Computed values

r²SCAN gives Sr6Ce2O9 (C2/m) (remark: the magnetic order is undecided) a net magnetic moment μ of 0.12 Bohr magnetons per atom.

r²SCAN predicts that VW2B4 (Immm, orthorhombic) has a largest atomic magnetic moment of 0.47 Bohr magnetons, a μ_0M_s of 0.00 T, an absolute value of the spin polarization at E_F of 0.00 % and an energy of the lowest non-ferromagnetic order relative to the ferromagnetic state of -11 meV per magnetic atom.

r²SCAN gives Co3Ni (Pm-3n, cubic) a largest atomic magnetic moment of 1.98 Bohr magnetons, a μ_0M_s of 1.65 T, an absolute value of the spin polarization at E_F of 74 % and an energy of the lowest non-ferromagnetic order relative to the ferromagnetic state of 161 meV per magnetic atom.

HSE gives KBa3Hf2NbO10 (Amm2, orthorhombic) a computed electronic band gap of 2.53 eV.

HSE gives Bi12MnGa11O48 (Cmmm, orthorhombic) a largest atomic magnetic moment of 3.37 Bohr magnetons and a μ_0M_s of 0.06 T.

r²SCAN gives a neutral vacancy on the selenium sublattice in Ca4Al2As2Se3 (R-3m, rhombohedral) a net magnetic moment of the vacancy supercell relative to the pristine supercell of 0.00 Bohr magnetons.

r²SCAN predicts that Sc4RuRhPb2 (P4/mmm) has a density of 8.09 g/cm³, a decomposition energy ΔE_d (compound minus competing phases) of 45 meV/atom, an atomization energy per atom of 4.83 eV per atom and a DOS at E_F of 0.50 per eV per atom.

r2SCAN+D4 gives BiPtTe (P3m1) a net magnetic moment μ of 0.00 Bohr magnetons per atom.

r²SCAN predicts that ordered Mg0.5Zn0.5Pd (I4/mmm, tetragonal) has an E_form of -0.67 eV per atom.

r²SCAN predicts that Fe7AuB7 (Cmcm, orthorhombic) has a density of 8.43 g/cm³, a decomposition energy ΔE_d (compound minus competing phases) of 31 meV/atom, an atomization energy per atom of 5.51 eV per atom and a DOS at E_F of 0.45 per eV per atom.

HSE predicts that GeSiO4 (C2) has a computed electronic band gap of 6.08 eV.

r²SCAN predicts that Ba8Nb7O24 (P3m1, trigonal) (remark: with most of the surface rearranged) has an elongation of the equilibrium crystal habit of 1, a flatness of the crystal's equilibrium form of 1.71, a percentage of total facet area from the dominant form in the equilibrium morphology of 47 %, a mean specific surface energy of the Wulff polyhedron of 0.76 J/m^2, a formation energy of a 5 nm nanoparticle of -3.044 eV per atom and an ECS sphericity of 0.84.

r²SCAN predicts that Ba4CuScHf2O9Te (P4/nmm, tetragonal) has an E_form of -3.18 eV per atom.

HSEsol gives SiAs2O5 (P21, monoclinic) a computed electronic band gap of 5.35 eV.

G0W0@r2SCAN, before the exciton gives Mg3NF3 (Pm-3m, cubic) a computed G₀W₀ quasiparticle gap (excitonic effects neglected) of 7.12 eV.

HSE gives YCu2ScTe2Se2 (R3m) a computed electronic band gap of 1.20 eV.

vdW-DF3-opt2 gives InSbO3 (R-3, rhombohedral) a computed electronic band gap of 2.91 eV.

HSE06+D3 predicts that Lu2Mg2NiCuBi4 (R3m, rhombohedral) has an E_form of -0.55 eV per atom.

r²SCAN predicts that the (103) surface of Cd2Pb3Bi (I41/amd) has a work function Φ of 3.96 eV.

r²SCAN predicts that Sc3Zr8WN12 (C2/m, monoclinic) has a density of 7.21 g/cm³, an atomization energy per atom of 6.99 eV per atom and a DOS at E_F of 0.333 per eV per atom.

r²SCAN gives Hf7WC8 (Fm-3m, cubic) a computed electronic band gap of 0.00 eV.

r2SCAN+rVV10 predicts that CuNbF8 (P2/c) has a density of 4.05 g/cm³, a decomposition energy ΔE_d (compound minus competing phases) of 28 meV/atom and an atomization energy per atom of 4.47 eV per atom.

HSE gives cubic perovskite KTaO3 a computed lowest direct bandgap of 4.23 eV. In the lab, KTaO3 (Pm-3m) shows a smallest direct gap of 4.15 eV (295 K, spectroscopic ellipsometry).

GGA-PBEsol predicts that a (001) slab of TaSn2 (Fddd, orthorhombic) has a surface energy γ of 1.24 J/m^2.